At the isotropic Eliashberg theory in PBEsol level, Os2SrP2 (space group I4/mmm, no. 139) shows a superconducting temperature by isotropic Eliashberg theory of 0.5 K. At the r2SCAN level, InPd2Li (space group Fm-3m, no. 225) shows a formation energy of -0.62 eV per atom. According to r2SCAN+D4, NbTe4I (space group C2/m, no. 12) has a volume of 38.1 Å³ per atom. According to r2SCAN+rVV10, SbAsO4 (space group P21/m, no. 11) has a volume of 14.6 Å³ per atom. As measured, it has a volume of 14.65 Å³/atom (diffraction).